{"formula": "Ag1 Au2 Sb1", "sg": "P4/mmm, no. 123", "case": "on the lattice of Pd2AgSb", "xc": "HSE06", "computed bandgap [eV]": 0.00}
{"formula": "Hf2 Rh2 Zn1", "sg": "Immm, no. 71", "xc": "SOGGA", "electronic density of states near the Fermi level (within about 0.2 eV) [states/eV per atom]": 0.707}
{"formula": "Be2 Mg2 S7 Zn3", "sg": "Cm, no. 8", "xc": "MACE-MPA-0 (machine-learned potential)", "lowest q = 0 optical phonon frequency ν_opt (minus sign if imaginary) [cm^-1]": 52.93}
{"formula": "Ba3Ca3CdAu4", "sg": "Cm", "xc": "LDA", "electronic density of states near the Fermi level (within about 0.4 eV) [states/eV per atom]": 0.701}
{"formula": "Ba2Co3Sb2O2", "sg": "I4/mmm", "xc": "rMS-RPBEl", "electronic density of states near the Fermi level (within about 0.2 eV) [states/eV per atom]": 0.476, "spin polarization near the Fermi level [%]": -6.85}
{"formula": "Re1 Te6 Zr2", "sg": "C2/m, no. 12", "xc": "mBEEF", "electronic density of states near the Fermi level (within about 0.2 eV) [states/eV per atom]": 0.526}
{"formula": "Al1 In5 P4 Sb2", "sg": "Cm, no. 8", "case": "-0.5% uniaxial strain along [010]", "xc": "PET-OMAD-S (machine-learned potential)", "cell volume per atom [A^3/atom]": 27.3}
{"formula": "Fe2 In1 Si1", "sg": "P4/mmm, no. 123", "case": "spins ferromagnetic", "xc": "vdW-DF-cx", "remark": "doubtful: it includes the strain energy of another functional's geometry", "formation energy from the elements [eV/atom]": -0.05}
{"formula": "MgTaPtAu", "sg": "I-4m2", "xc": "r2SCAN", "formation energy from the elements [eV/atom]": -0.52}
{"formula": "Al1 Pd7", "sg": "I4/mmm, no. 139", "case": "+0.8% biaxial strain in the (001) plane", "xc": "r2SCAN", "remark": "doubtful", "strain-induced change in total energy [meV atom⁻¹]": 0.958}
{"formula": "Al4 Ce2 Ga1 Si1", "sg": "Amm2, no. 38", "xc": "MS-B86bl", "computed bandgap [eV]": 0.00}
{"formula": "O7 Ta1 Y3", "sg": "Cmcm, no. 63", "xc": "PBEsol", "cell volume per atom [A^3/atom]": 13.0, "observed": "O7 Ta1 Y3 (C2221): volume 13.17 Å³/atom (diffraction)"}
{"formula": "B1 Ga5 N5 P1", "sg": "Cm, no. 8", "xc": "r2SCAN", "a [angstrom]": 16.85, "b-axis lattice constant [angstrom]": 3.225, "lattice parameter c [angstrom]": 5.161, "density ρ [g/cm^3]": 5.452, "mean NN distance [angstrom]": 1.861, "conventional unit-cell parameter β [degrees]": 91.35}
{"formula": "Ba1 H1 Mg1 Sb1", "sg": "P4/nmm, no. 129", "xc": "PBEsol", "hole effective mass (harmonic mean over directions) [m₀]": 0.353, "VRH shear modulus G [GPa]": 24.15, "modulus of elasticity (Hill average) [GPa]": 58.77, "second-order elastic constant C11 [GPa]": 86.01, "second-order elastic constant C12 [GPa]": 16.47}
{"formula": "Ba2SrTi3O9", "sg": "Cm", "xc": "rigid-ion Morse (force field)", "remark": "doubtful", "VRH shear modulus G [GPa]": 89.28, "modulus of elasticity (Hill average) [GPa]": 226.8, "Poisson's ratio from the Hill-averaged bulk and shear moduli": 0.270, "polycrystalline longitudinal elastic wave velocity vl [km s⁻¹]": 7.040, "transverse wave speed cT in a polycrystalline solid [km s⁻¹]": 3.950, "Debye temperature from elastic wave velocities [K]": 562.8}
{"formula": "Al4PAsSb2", "sg": "Cm", "case": "-1.5% uniaxial strain along [001]", "xc": "MACE-MPA-0 (machine-learned potential)", "strain-induced change in total energy [meV atom⁻¹]": 1.442, "longitudinal stress in uniaxial tension (+) or compression (−) [GPa]": -1.206}
{"formula": "Ba3 Hf2 Se7", "sg": "I4/mmm, no. 139", "xc": "PET-OMat-S (machine-learned potential)", "formation energy from the elements [eV/atom]": -1.67}
{"formula": "Al1 Ga1 Nb2 Zr2", "sg": "Imma, no. 74", "xc": "r2SCAN", "electronic density of states near the Fermi level (within about 0.4 eV) [states/eV per atom]": 0.819, "E − E(P4/nmm ordering) [meV atom⁻¹]": 2.762}
{"formula": "Nb4 Ti1", "sg": "C2/m, no. 12", "case": "+0.8% uniaxial strain along [100]", "xc": "LDA", "electronic density of states near the Fermi level (within about 0.2 eV) [states/eV per atom]": 1.486}
{"formula": "Mo2 S1 Se3", "sg": "P-1, no. 2", "xc": "HSE06", "remark": "doubtful: it includes the strain energy of another functional's geometry", "E − E(Pm ordering) [meV atom⁻¹]": -0.368}
{"formula": "TaNbAs2", "sg": "Imm2", "case": "+2.4% biaxial strain in the (001) plane, other dimensions held", "xc": "r2SCAN", "mean NN distance [angstrom]": 2.651, "shortest As nearest-neighbour distance [angstrom]": 2.648, "longest As–neighbour distance in the first coordination sphere [angstrom]": 2.677}
{"formula": "hexagonal diamond Si", "sg": "P63/mmc", "case": "-3.6% biaxial strain in the (11-20) plane, other dimensions held", "xc": "HSEsol", "computed lowest direct bandgap [eV]": 1.403, "observed": "unstrained Si (phase not stated): smallest direct gap 3.45 eV (5 K, at Γ point)"}
{"formula": "C6H8B2O4", "sg": "P-1, no. 2", "xc": "LDA", "computed bandgap [eV]": 3.31}
{"formula": "I2 S2 Zr1", "sg": "P-1, no. 2", "case": "+1% biaxial strain in the (001) plane", "xc": "rev-vdW-DF2", "strain-induced change in total energy [meV atom⁻¹]": 1.062, "direction-averaged in-plane stress σip (positive for tension) [GPa]": 0.600}